Computed values

crystal & symmetry & case & functional & remark & result & observed \\
\hline
Hg$_2$Mg$_3$STe$_4$ & R3m, #160 & - & vdW-DF-C09 & - & volume 32 Å³ per atom & - \\
AlIn$_5$P$_6$ & Pm, #6 & (010) plane strained biaxially by +0.75% & r2SCAN meta-GGA & - & calculated bandgap 1.3 eV & - \\
reidite (O$_4$SiZr) & - & at 16 GPa & MS-PBEl & - & threshold energy for strong absorption (10 per micrometer) 5.029 eV; R at 589 nm 12.49 %; n(589 nm) 2.093; extinction coefficient κ (λ = 589 nm) 0.000; n(193 nm) 2.708; extinction coefficient κ (λ = 193 nm) 0.432 & O4SiZr (zircon, I41/amd) at ambient pressure: refractive index 2 \\
Pt$_2$S$_2$Se$_4$V & P$\bar{3}$m1, #164 & ferromagnetic configuration & rev-vdW-DF2 & - & N(E) within ~0.4 eV of E$_F$ 0.454 states/eV per atom; spin polarization around the Fermi energy 63.49 %; max. atomic spin moment m$_s$ 1.468 μB & - \\
CoPt & Pmma, #51 & at 20 GPa & HSE06 hybrid DFT & - & net spin moment 1.3 μB/atom & CoPt (tetragonal, P4/mmm) at ambient pressure: saturation moment per atom 1.18 μB \\
spinel CdCr2S4 & Fd-3m & - & DFT (PBEsol) & - & net spin moment 0.9 μB/atom & saturation moment per atom 0.8286 μB (single crystal, 4.5 K, SQUID magnetometry at 1 T) \\
C$_{18}$H$_{16}$S$_2$ & P2$_1$/c, #14 & at 3 GPa & r²SCAN+D3(BJ) & doubtful: two programs disagree under rVV10 & electron effective mass m* 2.25 m_e & - \\
CHf$_6$Sb & R$\bar{3}$, #148 & - & optB88-vdW & doubtful: it includes the strain energy of another functional's geometry & ΔH$_f$ -0.4 eV per atom & - \\
NdScAs & I4/mmm & - & HSE06 hybrid DFT & - & net spin moment 1.6 μB/atom & - \\
Cs2AgBiBr6 & Fm-3m & at 1.5 GPa & r²SCAN+D3(BJ) & - & hole effective mass m$_h$* harmonically averaged over directions 0.341 m_e & - \\
Pt$_2$Si$_2$Zn & C2/m, #12 & - & DFT (PBEsol) & - & bulk modulus K 161 GPa & - \\
Hf$_2$Si$_4$TaV & Pmmm, #47 & at 12 GPa & DFT (PBEsol) & - & volume 14 Å³ per atom & - \\
Ag$_2$Se$_3$SnTeZn & Cm, #8 & - & DFT (PBEsol) & - & G$_{VRH}$ 15.25 GPa; Hill-averaged Young's modulus 41.73 GPa; polycrystalline Poisson's ratio ν (Hill average) 0.368; longitudinal wave speed c$_L$ in a polycrystal 3.525 km/s; polycrystalline transverse sound velocity 1.609 km/s; elastic Debye temperature θ$_D$ 180.1 K & - \\
Co$_3$CuV$_2$ & Amm2, #38 & - & SOGGA11 & - & net spin moment 0.2 μB/atom & - \\
ordered SnS$_{0.25}$Se$_{0.75}$ & C2/m, #12 & uniaxial strain ∥ [001]: -0.8% & HSE12s & - & calculated bandgap 0.0 eV & unstrained SnS0.25Se0.75 (alloy, Pnma): band gap 0.99 eV (77 K) \\
Bi$_3$Se$_4$ & R$\bar{3}$m, #166 & uniaxial strain ∥ [0001]: -1% & TM & - & N(E) within ~0.2 eV of E$_F$ 0.380 states/eV per atom & - \\